Simulation summary

IrWO<sub>5</sub> (space group Amm2), neutral O vacancy (next to 2 Ir and 1 W), supercell size: 28 atoms
functional: LDA
density of states within about 0.4 eV of the Fermi level: 0.313 states/eV per atom

TiMoSi2 (space group P-6m2), (010) surface, 4.4 Å film
functional: PBEsol
work function: 3.7 eV

B20 nickel monosilicide, (001) surface, 6.7 Å thick film
functional: LDA
work function: 4.8 eV
measured: NiSi (Pnma): work function 4.84 eV (approximate value)

Ge3Si (space group P3m1), (11-20) surface, 9.9 Å film, hydrogen-capped
functional: PBEsol
distance between the film's outermost nuclei other than H: 7.932 Å
shortest distance between two atoms other than H: 2.393 Å

MnFe2Si (space group Fm-3m)
functional: PBEsol
density of states within about 0.2 eV of the Fermi level: 0.992 states/eV per atom
spin polarisation near the Fermi level: 98.18 %
largest spin moment on one atom: 2.389 μB

B2CSe (space group R3m), sheet, 1 layer
functional: PET-OMAD-S (machine-learned potential)
remark: doubtful: it includes the strain energy of another functional's geometry
energy of formation: 0.2 eV per atom

In<sub>5</sub>AlN<sub>6</sub> (space group P3m1), Si dopant on a N site (site 1 of 6), substitution level 1/18
functional: PBE0
remark: doubtful: the step to a band edge, which was taken from another method's bands, may not hold here
calculated gap between filled and empty levels: 0.000 eV

WSi2, (110) film, about 9 Å thick, with Nb for the outermost W
functional: PBE
work function: 3.7 eV

beta-silicon carbide
functional: GW (G₀W₀@PBE)
calculated band gap: 2.1 eV
measured: band gap 2.39 eV (cubic, 300 K)

In4AlGaSb6 (space group Pm)
functional: MACE-MPA-0 (machine-learned potential)
shear modulus (Hill average): 19.39 GPa
Young's modulus (Hill average): 50.68 GPa
highest zone-centre vibration of the computed cell: 282.5 cm⁻¹
energy of mixing from In2GaSb3 and In2AlSb3 in the Pm structure: -0.014 meV/atom
Poisson's ratio (Hill average): 0.307
Vickers hardness (empirical estimate): 2.928 GPa

NaAu2 (space group Fd-3m), neutral Na vacancy, 24-atom cell, Na-rich
functional: PET-MAD-S 1.6 (machine-learned potential)
defect formation energy: 1.4 eV

Sn2GeSi (space group C2/m), (110) surface, 18.3 Å film, hydrogen-capped
functional: RPBE+D3
ionization potential: 4.5 eV

γ-nickel, substitutional Ir, substitution level 1/27
functional: LDA
remark: doubtful
net spin moment of the cell: 16.27 μB

MoSiC<sub>2</sub> (space group P3m1), Sb dopant on a Si site (site 2 of 2), substitution level 1/8
functional: PBEsol
substitution energy: 2.8 eV

ordered W<sub>0.4</sub>Mo<sub>0.6</sub>S<sub>0.6</sub>Se<sub>1.4</sub> (space group Cm), neutral W vacancy (next to 3 S and 3 Se), supercell size: 30 atoms
functional: optB88-vdW
calculated gap between filled and empty levels: 0.044 eV

beta-Si3N4 (space group P63/m)
functional: SCAN
calculated widest gap near the Fermi level: 4.954 eV
calculated gap between filled and empty levels: 4.954 eV
measured: Si3N4 (Fd-3m): band gap 4.85 eV (powder, soft X-ray emission and absorption)